{"compound": "GaAl2N2P", "space_group": "P21", "method": "AM05", "theoretical smallest direct gap [eV]": 2.759}
{"compound": "ordered Na1.5Li0.5Te", "space_group": "P-4m2", "method": "rSCAN", "theoretical smallest direct gap [eV]": 2.740}
{"compound": "antifluorite Mg2Si", "system": "(001) in-plane biaxial strain of +2%, no out-of-plane cell relaxation", "method": "DFT (PBEsol)", "remark": "doubtful: the gap is so narrow that the bands may be crossed or inverted", "theoretical smallest direct gap [eV]": 1.597, "experiment": "unstrained Mg2Si (Fm-3m): smallest direct gap = 2.17 eV (roughly, at 77 K, by reflectivity)"}
{"compound": "Ba1 Cl6 Ni1", "space_group": "R-3m", "method": "r2SCANh", "theoretical smallest direct gap [eV]": 0.913}
{"compound": "BaCdBiH", "space_group": "P3m1", "method": "DFT (LDA)", "theoretical smallest direct gap [eV]": 0.481}
{"compound": "thortveitite-type In2Ge2O7", "method": "vdW-DF", "theoretical smallest direct gap [eV]": 1.274, "experiment": "band gap = 4.43 eV"}
{"compound": "Be1 Cd4 S5", "space_group": "I-4", "system": "at a pressure of 2 GPa", "method": "B3LYP", "theoretical smallest direct gap [eV]": 2.986}
{"compound": "Al1 B1 P2", "space_group": "P-4m2", "method": "mTASK", "theoretical smallest direct gap [eV]": 1.667}